| Compound | Symmetry | Method | Volume [Å^3/atom] | measured |
|---|---|---|---|---|
| La2AuIn | Fm-3m | DFT (r2SCAN) | 29.3 | - |
| tetragonal calcium osmium silicide (CaOsSi) | P4/nmm | DFT (r2SCAN) | 20.2 | - |
| LiVMoCl6 | R3 | r2SCAN+U | 21.5 | - |
| Ti3Si | Pm-3n | DFT (PBE) | 15.6 | - |
| K2PtCl6-type TiRb2Cl6 | - | DFT (PBE) | 30.0 | volume 27.13 Å³/atom (diffraction) |
| rhombohedral sodium bismuth gallium oxide (NaBiGa2O6) | R3 | DFT (r2SCAN) | 11.3 | - |
| orthorhombic thallium copper tin selenide (Tl2Cu2SnSe4) | Fmm2 | r2SCAN+rVV10 | 24.2 | - |
| rhombohedral potassium zinc chromium fluoride (KZnCrF6) | R-3m | r2SCAN+U | 13.7 | - |
| tetragonal potassium cobalt indium arsenide (KCo4InAs4) | P4/mmm | DFT (r2SCAN) | 18.8 | - |
| EuBe3O4 | P-62c | DFT (r2SCAN) | 10.1 | - |
| orthorhombic calcium erbium oxide (CaEr2O4) | Pnma | DFT (r2SCAN) | 13.4 | - |
| monoclinic AlPO4 | C2/m | r2SCAN+rVV10 | 14.3 | AlPO4 (P3121): volume 12.86 Å³/atom (diffraction) |
| rhombohedral titanium cobalt hydride (TiCoH6) | R-3m | DFT (r2SCAN) | 5.9 | - |
| RbK2AuSi4 | Pmmn | r2SCAN+rVV10 | 29.1 | - |
| tetragonal Zr-Ni-Pt compound Zr2Ni9Pt | P-4m2 | DFT (r2SCAN) | 12.5 | - |
| rhombohedral lithium thorium selenide (Li2ThSe3) | R-3 | rev-vdW-DF2 | 23.9 | - |
| GeAs4Te7 | P-3m1 | vdW-DF-cx | 27.0 | - |
| tetragonal lithium nickel oxide (LiNiO2) | I4_1/amd | r2SCAN+U | 8.3 | - |
| orthorhombic chromium fluoride (CrF3) | Cmcm | r2SCAN+U | 13.8 | - |
| Li2OH3F3 | Cmc21 | DFT (PBE) | 9.3 | - |
| tetragonal iron ruthenium zinc silicide (FeRuZnSi) | I-4m2 | DFT (r2SCAN) | 12.4 | - |
| RbK2NpO4 | P4/mmm | DFT (r2SCAN) | 22.6 | - |
| CePt2O6 | P-31m | DFT (r2SCAN) | 12.7 | - |
| GeSiF8 | Amm2 | r2SCAN+D4 | 14.9 | - |